Within BEEF-vdW, LuTaSe4 (space group P2/c) is found to have a shear modulus (Hill average) of 17.65 GPa, a Young's modulus (Hill average) of 48.05 GPa, a Poisson's ratio (Hill average) of 0.361, a longitudinal speed of sound in a polycrystal of 3.322 km/s and a transverse speed of sound in a polycrystal of 1.549 km/s. alpha-lithium oxide (uniaxially strained by +4.5% along [001], zero transverse strain) was studied in DSH, where its computed band gap equals 8.75 eV. In the lab, unstrained Li2O (Fm-3m) shows a band gap of 8.0 eV (single crystal). Within HSE06, Zn2HgMgSe4 (space group #115) is found to have a density of 5.477 g/cm³, a mean distance to the nearest neighbour of 2.517 Å, a lattice constant a of 4.149 Å, a lattice constant c of 11.82 Å and a mean distance from the Se site to its 4 nearest neighbours of 2.549 Å. Within HSE06, AlInZnTe4 (space group #82) is found to have a volume of 32.9 Å³/atom. Within DD-r2SCANH, Cs3RbCu2P2 (space group Pm) is found to have a computed band gap of 1.93 eV. GaZrSc (space group #129) was studied in r2SCAN, where its resistivity times mean free path, ρλ (along c) equals 51.20 10⁻¹⁶ Ω m². Ta2Ti2VN5 (space group P-6m2) was studied in PET-OMat-S (machine-learned potential), where its volume equals 10.1 Å³/atom. ordered Sn0.1Ge0.3Si0.6 (space group #160) ((0001) biaxial strain, ε = +2.4%) was studied in r2SCAN, where its lowest optical phonon at the zone centre (negative if imaginary) equals 51.75 cm⁻¹. Within r2SCAN+rVV10+SOC, ScW2B4 (space group Immm) is found to have a density of states within about 0.2 eV of the Fermi level of 0.189 states/eV per atom. MnV3Ti2 (space group #166) was studied in HISS, where its computed band gap equals 0.00 eV. NbAg2Cu (space group P4/mmm) (on the lattice of NbRu2Cu) was studied in SOGGA (remark: doubtful: a missing or small moment may come from starting with too little spin, or none), where its net moment equals 0.00 μB/atom. Within HSE06, InSeO3F (space group P21/m) is found to have a hole mass (harmonic mean over directions) of 1.520 m_e. VTaTi2Ge2 (space group #115) was studied in HSE06, where its volume equals 15.8 Å³/atom. Within r2SCAN, Sn5S2Se2Te (space group #160) (constrained to the Pb5S2Se2Te lattice) is found to have a mean distance to the nearest neighbour of 2.899 Å and a mean distance from the Sn site to its 6 nearest neighbours of 3.098 Å. AgNCO (space group #63) ((010) biaxial strain, ε = +0.8%) was studied in r2SCAN+D3(BJ) (remark: without LO-TO splitting), where its top optical phonon equals 2178 cm-1. Ga5AlNi2Ru4 (space group #107) was studied in vdW-DF (remark: doubtful: it includes the strain energy of another functional's geometry), where its energy of mixing from Ru2NiAl3 and Ru2NiGa3 in the P4/mmm structure equals 1.410 meV/atom. MgHg3STe3 (space group Amm2) was studied in PBEsol+SOC (remark: doubtful: the gap is so narrow that the bands may be crossed or inverted), where its computed smallest direct gap equals 0.037 eV. HfSiC2 (space group #8) was studied in PBEsol on HSE06 bands + spin-orbit coupling (remark: doubtful), where its electron mobility at 300 K (mean over directions) equals 299.3 cm²/(V s) and its hole mobility at 300 K (mean over directions) equals 31.74 cm²/(V s). Within PBEsol, CoRhTa (space group #194) (+3% (0001) biaxial strain, out-of-plane dimension fixed) (remark: without LO-TO splitting) is found to have a top optical phonon of 258 cm-1. AgRb2F3 (space group #71) was studied in r2SCAN, where its mean electron mass equals 0.55 m_e. Within r2SCAN+rVV10, V4NiGaC2 (space group P-6m2) is found to have a density of states within about 0.2 eV of the Fermi level of 0.569 states/eV per atom. AgAsO3 (space group #12) was studied in r2SCAN-L, where its computed band gap equals 0.52 eV. Within N12, GaNaFr2Cl3F3 (space group #42) is found to have a mean electron mass of 0.50 m_e. Zn3PbS2Se2 (space group #6) was studied in PBEsol, where its volume equals 23.7 Å³/atom. GaCuLu (space group #194) was studied in PBEsol, where its volume equals 17.5 Å³/atom. Within PET-OMat-S (machine-learned potential), zinc oxide (ZnO) (space group #160) ([0001] axis strained uniaxially by +4.5%) is found to have a volume of 12.6 Å³/atom. Experiment gives unstrained ZnO (P63mc) a volume of 11.90 Å³/atom (293 K, diffraction). Ir3WO8 (space group Immm) was studied in PBEsol+SOC, where its density of states within about 0.4 eV of the Fermi level equals 0.439 states/eV per atom and its largest spin moment on one atom equals 0.001 μB. Within HSE06, Ga2Al3NPAs3 (space group #8) is found to have a mean electron mass of 0.15 m_e. Within r2SCAN, α-Zr (space group P63/mmc) is found to have a computed band gap of 0.00 eV. In experiments on it, the band gap is 0 eV (a metal, no gap). NaYOS (space group #166) (constrained to the YAgOS lattice) was studied in HSE06, where its computed smallest direct gap equals 4.139 eV. Rb3TeF (space group #221) was studied in PBEsol, where its volume equals 32.8 Å³/atom. Within LDA, Cs3BS2O (space group Pm) is found to have an energy of formation of -1.43 eV/atom.